DFT results

VWN2 [P-6m2] was studied in WC, where its DOS near E_F (about ±0.4 eV) equals 0.359 states/eV per atom.

Within DFT-PBE, cubic perovskite SrFeO3 [Pm-3m] (no spin) is found to have a relative energy vs. the run started from ferromagnetic order of 1033 meV per Fe atom.

Cs2MnW3O12 [R-3m] was studied in PBE+U, where its maximum local spin moment equals 3.010 μ_B.

Within DFT-PBE, Ba2Mn3As2O2 [I-4m2] is found to have a total magnetic moment per atom of 0.47 μ_B/atom.

Within DFT-PBEsol, Co5Ag2Cu [P3m1] (-2.25% biaxial strain in the (0001) plane) is found to have a DOS near E_F (about ±0.2 eV) of 0.794 states/eV per atom, a spin polarization near E_F of -59.67 %, a maximum local spin moment of 1.629 μ_B, an energy relative to the unstrained structure of 17.03 meV atom⁻¹ and an average in-plane stress (tensile positive) of -10.42 GPa.

Within DFT-HSE06, Ga6AsSb5 [Cm] is found to have a calculated minimum vertical band gap of 0.261 eV.

Within HSE06@PBE, a two-dimensional (2D) nanosheet of SnBiSbTe4 (+3% biaxial strain in its plane) is found to have a calculated minimum vertical band gap of 1.042 eV.

Measurements on unstrained BaZrO3 (cubic perovskite, Pm-3m) find a band gap of 5.3 eV. Within HSE06@PBE, cubic BaZrO3 [Pm-3m] (+1.5% uniaxial strain along [001]) is found to have a calculated energy band gap of 4.94 eV.

Within DFT-PBE, CoNi2Si6 [I4/mmm] (+0.5% biaxial strain in the (110) plane) is found to have an a-axis length of 3.823 Å, a length of lattice vector c of 16.22 Å, a D_calc of 4.832 g cm⁻³, a ⟨d_NN⟩ of 2.327 Å, a shortest center-to-vertex distance in the Ni coordination polyhedron of 2.333 Å and a longest center-to-vertex distance in the Ni coordination polyhedron of 2.368 Å.

TlGa3AlAs5 [R3m] was studied in DFT-PBEsol, where its formation enthalpy equals -0.21 eV/atom.

Within DFT-PBEsol, RuCoAl [Cmcm] is found to have a longest center-to-vertex distance in the Ru coordination polyhedron of 2.980 Å.

Within DFT-PBE, Hf3Zr3CN5 [Cm] (+3% uniaxial strain along [100]) is found to have a DOS near E_F (about ±0.4 eV) of 0.272 states/eV per atom, an energy relative to the unstrained structure of 11.69 meV atom⁻¹ and a uniaxial stress (+ tensile, − compressive) of 10.04 GPa.

Within DFT (LDA), W2Mo2Se5Te3 [P3m1] (remark: doubtful: the gap is so narrow that the bands may be inverted) is found to have a hole effective mass m_h* harmonically averaged over directions of 1.221 m_e.

Within mBJ, KBiO2 [R-3m] is found to have a hole effective mass m_h* harmonically averaged over directions of 2.610 m_e.

Within PET-OMAD-S+D3(BJ) (machine-learned potential), Mg2Cd3Hg3S8 [P222] is found to have a bulk elastic modulus of 63 GPa.

ordered Zn0.25Cd0.75S [P-43m] was studied in WC, where its VRH shear modulus G equals 20.53 GPa, its E_Hill equals 55.97 GPa, its elastic stiffness c11 equals 84.17 GPa, its elastic stiffness c12 equals 60.13 GPa and its elastic stiffness c44 equals 29.38 GPa.

Within DFT-r2SCAN, a two-dimensional (2D) nanosheet of Ti2W2MoS10 is found to have a ⟨d_NN⟩ of 2.401 Å, a thickness between the outermost atoms of 3.171 Å, an a-axis length of 3.227 Å, a lattice parameter b of 28.28 Å and a Ti-site bond length averaged over the 6 nearest neighbours of 2.434 Å.

Within DFT-PBE, Mo2Ru5Co [Amm2] (+1% biaxial strain in the (010) plane) is found to have a longest center-to-vertex distance in the Ru coordination polyhedron of 2.806 Å and an ε_⊥ (normal to the (010) plane) of -0.689 %.

Within SevenNet-0 (machine-learned potential), TiRuIr2O8 [Cmm2] is found to have a VRH shear modulus G of 65.23 GPa, an E_Hill of 179.2 GPa, a VRH Poisson's ratio of 0.374, a polycrystalline longitudinal elastic wave velocity v_l of 6.220 km s⁻¹, an isotropic aggregate V_S of 2.791 km s⁻¹ and a Θ_D (elastic) of 422.3 K.

InAsO4 [P3_121] (+1.6% biaxial strain in the (0001) plane) was studied in HSE06@PBE, where its calculated minimum vertical band gap equals 4.290 eV.

ScGaAl2O6 [R3] was studied in SevenNet-l3i5 (machine-learned potential), where its softest optical mode frequency at q = 0 (negative if unstable) equals 194.3 cm⁻¹.

Within SCAN, L10 FePt (+1.5% biaxial strain in the (001) plane) is found to have a calculated energy band gap of 0.00 eV.

Experimentally, unstrained SiO2 (P42/mnm) has an optical gap of 8.75 eV (single crystal, 290 K, optical absorption threshold). stishovite (SiO2) [P4_2/mnm] (+3% uniaxial strain along [100]) was studied in HSE06@PBE, where its calculated minimum vertical band gap equals 7.393 eV.

TaMo2 [Fmmm] was studied in PET-MAD-S 1.6 (machine-learned potential), where its volume per atom equals 16.4 Å³ per atom.

Within DFT (LDA), TaNb3As2N2 [Pmm2] is found to have a formation enthalpy of -0.91 eV/atom.

In the lab, unstrained SiC (4H, P63mc) shows a hole mass of 1 m_e (300 K). 4H-SiC [P6_3mc] (+2% biaxial strain in the (0001) plane) was studied in GLLB-SC, where its hole effective mass m_h* harmonically averaged over directions equals 0.525 m_e.

Ba2LaTaO6 [C2/m] (-1% biaxial strain in the (001) plane) was studied in PET-MAD-S 1.6 (machine-learned potential), where its energy relative to the unstrained structure equals 1.692 meV atom⁻¹ and its average in-plane stress (tensile positive) equals -1.676 GPa.

Within SevenNet-l3i5 (machine-learned potential), L12 Pt3Zn is found to have a softest optical mode frequency at q = 0 (negative if unstable) of 93.83 cm⁻¹.

Na2TaNbO6 [R-3] (-2% uniaxial strain along [0001]) was studied in HSE06@PBE, where its calculated energy band gap equals 4.10 eV.

Ge2SiN4 [Cc] (-3% biaxial strain in the (010) plane) was studied in optB86b-vdW, where its conduction-band effective mass equals 0.32 m_e.

Experiment gives unstrained BaTiO3 (tetragonal, P4mm) a smallest direct gap of 3.05 eV (single crystal, 298 K, from k^2 extrapolation, optical absorption edge). rhombohedral BaTiO3 (-1.5% uniaxial strain along [0001]) was studied in GW (G₀W₀@PBE), where its calculated minimum vertical band gap equals 3.874 eV.

InBP2 [R3m] was studied in PW91 (remark: doubtful: the gap is so narrow that the bands may be crossed or inverted), where its calculated energy band gap equals 0.07 eV.